DFT results

Within SevenNet-0 (machine-learned potential), AuAg2Ni9C3 (space group P-3m1) is found to have an average volume per atom of 11.3 A^3/atom.
Within optB86b-vdW, the (110) surface of MoV5 (space group C2/m) (11.0 Å film) is found to have an average DOS within approximately ±0.2 eV of the Fermi level of 1.535 states/eV per atom.
The (100) surface of InLaOSe2 (space group P4/nmm) (6.1 Å film) was studied in HSE, where its conduction band minimum below the vacuum level equals 3.02 eV.
The (110) surface of Y2ZnIn (space group P4/mmm) (7.6 Å film) was studied in HSE (remark: doubtful: it includes the strain energy of another functional's geometry), where its surface formation energy equals 1.08 J/m^2.
Within HSE, wolframite-type gallium tantalate is found to have a theoretical Eg of 5.20 eV. When GaTaO4 (P2/c) is measured, the band gap is 4.61 eV (powder, diffuse reflectance).
IrTi2O5 (space group C2/m) was studied in MACE-MPA-0 (machine-learned potential) (remark: doubtful: the cell is unstable against strain in DFT), where its VRH shear modulus G equals 32.00 GPa, its polycrystalline Young's modulus (Hill) equals 89.77 GPa, its ν_VRH equals 0.403, its polycrystalline P-wave velocity equals 5.484 km s⁻¹, its polycrystalline shear wave velocity equals 2.213 km s⁻¹ and its Debye characteristic temperature from elastic data equals 328.8 K.
L12 GaFe3 was studied in GGA-PBEsol, where its average DOS within approximately ±0.4 eV of the Fermi level equals 0.676 states/eV per atom, its spin polarisation in the vicinity of the Fermi level equals -14.32 % and its largest local spin magnetic moment μ_spin equals 2.344 μ_B. As measured, GaFe3 (Fm-3m) has an ordered moment of 2.18 μB (for Fe, 298 K, site D).
P_Se (site 3 of 3) in magnesium selenide (MgSe) (space group R3m) (1 in 12) was studied in LDA, where its M_tot per cell equals 0.930 μ_B and its largest local spin magnetic moment μ_spin equals 0.643 μ_B.
Within r²SCAN, the (100) surface of In5Nb2 (space group P4/mbm) (10.0 Å film) is found to have a work function of 4.15 eV.
Sn3Sc4Y2O2 (space group I4/mmm) was studied in MACE-MPA-0 (machine-learned potential), where its formation enthalpy equals -1.61 eV per atom.
Within GGA-PBEsol, MgY2Cd4 (space group C2/m) is found to have a polycrystalline shear wave velocity of 1.877 km s⁻¹ and a Debye characteristic temperature from elastic data of 219.2 K.
Neutral F_i in FrAsH (space group C2/m) (36-atom cell, from the pure elements) was studied in MS1 (remark: doubtful: it includes the strain energy of another functional's geometry), where its formation energy equals -3.49 eV.